First-principles data

calcite-type FeBO3 [R-3c], Ni substituting for Fe, 1 in 8 by DFT (LDA) → net spin moment of the cell 4 μB, largest spin moment on one atom 4.030 μB
NiVSi [F4̄3m], (110) surface, film thickness 7.7 Å by DFT-PBEsol → surface energy 2.2 J/m2
rhombohedral GeSe, 2D slab, layer count 2 by DFT (LDA) (remark: doubtful) → ionization energy 4.1 eV; vs expt.: GeSe (orthorhombic layered, Pnma): ionisation energy = 5.48 eV (XPS)
Li4Fe4S4Te3Se [P3m1] by DFT-PBE → volume 20 Å³/atom
Ti₂N₂O [Cmc2₁] by DFT-PBE → volume 17 Å³/atom
Ni2Cu3 [C2/m], (001) surface, 15.9 Å film by DFT-PBEsol → density of states within about 0.2 eV of the Fermi level 0.884 states/eV per atom, spin polarisation near the Fermi level -34.76 %, largest spin moment on one atom 0.281 μB
wurtzite-derived ZnSiN₂, (010) surface, film thickness 9.5 Å by HSE06@PBE → calculated band gap 3.8 eV
NbBiTe₄ [Pmn2₁] by DFT (LDA) → volume 30 Å³/atom
In₆PAs₅ [P3m1], V_{In}× center (site 1 of 6), calculated in a cell of 36 atoms by DFT-PBE → mean outward shift of the defect site's first shell of neighbours -0.336 Å, largest shift of a host atom 0.403 Å
AgLi₂P [P6₃/mmc] by DFT (r2SCAN) (remark: doubtful: it includes the strain energy of another functional's geometry) → energy of formation -0.6 eV/atom
Al2GaB3N3P3 [P31m] by DFT-PBE → hole mass (harmonic mean over directions) 0.412 m_e, shear modulus (Hill average) 116.3 GPa, Young's modulus (Hill average) 281.2 GPa, highest zone-centre vibration of the computed cell 839.4 cm⁻¹, energy of mixing from AlBNP and GaBNP in the P3m1 structure -0.340 meV/atom
CdPbSSe [R3m] by optB86b-vdW → mean electron mass 0.21 m_e
cubic K₃Sb, (110) surface, film thickness 8.7 Å by DFT (LDA) → electron affinity 2.9 eV; vs expt.: K3Sb (cubic, Fm-3m): electron affinity = 0.9 eV (p-type)
Ga3Al3Sb5P [Cm] by DFT-PBEsol → mean distance from P to its 4 nearest neighbours 2.435 Å, mean distance from Sb to its 4 nearest neighbours 2.648 Å
CuPt-ordered Ga2AsSb [R3m], Sn substituting for Sb, 25% Sn by DFT-PBE → lattice constant a 4.207 Å, lattice constant c 21.09 Å, mean distance from the doped site to its 4 nearest neighbours 2.623 Å, change in volume per atom -0.099 %
Bi₂PV₃C₆, 2D slab by DFT-PBEsol (remark: doubtful) → electron affinity 5.4 eV
In₆Au₄Rb [P6̄m2] by optB88-vdW (remark: doubtful) → density of states within about 0.4 eV of the Fermi level 0.321 states/eV per atom
SnNi₃ [Pmmn] by DFT-PBE → energy of formation -0.2 eV/atom; vs expt.: SnNi3 (P63/mmc): formation enthalpy = -97.3 kJ/mol, or -0.252 eV/atom (298 K)
CdMgCa₂N₂I₂ [Cmm2], Mg_{Cd}× center, 32-atom simulation cell, with respect to the elemental phases by DFT-PBEsol → defect formation energy -1.3 eV
PtNiSi2, (010) film, about 12 Å thick (on the ordered crystal's own axes) by DFT-PBE → work function 4.7 eV
TiSiO₄ [C2/m], V_{Ti}× center, 36-atom simulation cell, with respect to the elemental phases by DFT-PBE (remark: doubtful: it includes the strain energy of another functional's geometry) → defect formation energy 12.4 eV
AlZnPd [F4̄3m], (110) surface, film thickness 10.4 Å by DFT-PBEsol → mean distance to the nearest neighbour 2.496 Å, distance between the film's outermost nuclei 8.474 Å, shortest distance between two atoms 2.475 Å
ZrHf₂SSe₅ [Cm] by r2SCAN+D3(BJ) → lattice constant a 19.41 Å, lattice constant b 3.741 Å, lattice constant c 6.151 Å, density 6.507 g/cm³, mean distance to the nearest neighbour 2.619 Å, β of the conventional cell 90.17 °
gamma-Si₃N₄ by HSE06@PBE → calculated band gap 4.7 eV; vs expt.: band gap = 4.8 eV (cubic spinel, powder, soft X-ray absorption and emission spectroscopy)